Computed values

ordered Cs₀.₅Rb₀.₅GaO₂ [I4̄, no. 82] | PBEsol | mean electronic relative permittivity 3.491 | long-wavelength refractive index (mean over directions) 1.869 | birefringence (extraordinary less ordinary index) -0.028
W2TiB2 [P4/mbm] | SevenNet-0 (machine-learned potential) | shear modulus (Hill average) 79.99 GPa | Young's modulus (Hill average) 218.0 GPa | elastic constant C11 375.6 GPa | elastic constant C12 226.6 GPa | elastic constant C13 208.3 GPa | elastic constant C33 343.8 GPa
ScTaO₄ [C2/c, no. 15] | r2SCAN | lowest optical phonon at the zone centre (negative if imaginary) 105.8 cm⁻¹ | mean lattice thermal conductivity at 300 K 4.263 W/(m K) | mean lattice thermal conductivity at 300 K with a single isotope of each element 4.264 W/(m K)
Sc₃Ag₂Zn [P4/mmm, no. 123] | PBEsol+SOC | density of states within about 0.2 eV of the Fermi level 0.863 states/eV per atom
Sc₂ZrPd₃ [P4/mmm, no. 123] | PBEsol | Drude plasma energy (mean over directions) 5.649 eV | Drude plasma energy (in the basal plane) 6.016 eV | Drude plasma energy (along c) 4.831 eV | resistivity times mean free path, ρλ (mean over directions) 8.046 10⁻¹⁶ Ω m² | resistivity times mean free path, ρλ (in the basal plane) 7.200 10⁻¹⁶ Ω m² | resistivity times mean free path, ρλ (along c) 10.52 10⁻¹⁶ Ω m²
Li2GeS3 [Cc] | MACE-MPA-0 (machine-learned potential) (remark: without LO-TO splitting) | top optical phonon 398 cm-1
IrGe [Pnma, no. 62] | PBEsol | volume 15.4 Å³/atom; vs experiment: volume = 15.37 Å³/atom (diffraction)
MgHg3O4 [I4/mmm] | r2SCAN | density 10.54 g/cm³ | mean distance to the nearest neighbour 2.213 Å | lattice constant a 4.561 Å | lattice constant c 10.45 Å | mean distance from the Hg site to its 6 nearest neighbours 2.483 Å
HfNi [P4/nmm, no. 129] | HSE06 | calculated band gap 0.00 eV
ordered ZnS₀.₂Se₀.₈ [R3m, no. 160] | PET-OMat-S (machine-learned potential) (remark: without LO-TO splitting) | top optical phonon 301 cm-1
HfTiSi [I4/mmm, no. 139] | r2SCAN+SOC | density of states within about 0.2 eV of the Fermi level 0.827 states/eV per atom
HfWPtS₆ [P3m1, no. 156] | OFR2 (remark: doubtful: it includes the strain energy of another functional's geometry) | energy of formation -0.89 eV/atom
ZrTi₂NbN₄ [R3m, no. 160], on the lattice of ZrTi2VN4 | HSE06 | density of states within about 0.2 eV of the Fermi level 0.315 states/eV per atom
Zr6AgGa [Pm-3] | r2SCAN | phonon-limited resistivity at 300 K 56.9 μΩ cm
SnPb3O4 [I4mm] | r2SCAN (remark: without LO-TO splitting) | top optical phonon 503 cm-1
HgYAuGa [F4̄3m, no. 216] | HSE06 (remark: doubtful) | mean Fermi velocity 9.730 10⁵ m/s
NbSnSeTe₃ [P3m1, no. 156] | optB88-vdW (remark: doubtful: it includes the strain energy of another functional's geometry) | energy of formation -0.25 eV/atom
MoAu₂ [Fd3̄m, no. 227] | r2SCAN-L | volume 17.9 Å³/atom
MnWV4 [F-43m] | HSE06 | density of states within about 0.2 eV of the Fermi level 0.488 states/eV per atom | spin polarisation near the Fermi level 74.80 % | largest spin moment on one atom 4.081 μB
RbY2CsS4 [P-6m2] | PBEsol+SOC | elastic constant C13 25.61 GPa | elastic constant C33 86.92 GPa | elastic constant C44 26.08 GPa | Poisson's ratio (Hill average) 0.250 | longitudinal speed of sound in a polycrystal 4.535 km/s | transverse speed of sound in a polycrystal 2.620 km/s
ordered InAl₀.₅Ga₀.₅Se₃ [P1, no. 1], at 2 GPa | PBEsol (remark: doubtful) | mean electronic relative permittivity 8.514 | long-wavelength refractive index (mean over directions) 2.918
Sb₂O₃ [P4̄2₁c, no. 114] | r2SCAN | calculated band gap 2.85 eV; vs experiment: Sb2O3 (Fd-3m): optical gap = 4.0 eV (roughly, for indirect transitions, at an unstated temperature, by optical measurements)
Fe₅Ni [P4/mmm, no. 123] | WC (remark: not the ground state) | net moment 2.13 μB/atom
Ta₂CrMn₂V [C2/m, no. 12] | PBEsol | density of states within about 0.2 eV of the Fermi level 1.113 states/eV per atom | spin polarisation near the Fermi level 15.80 % | shear modulus (Hill average) 85.48 GPa | Young's modulus (Hill average) 229.9 GPa | largest spin moment on one atom 0.715 μB | Poisson's ratio (Hill average) 0.344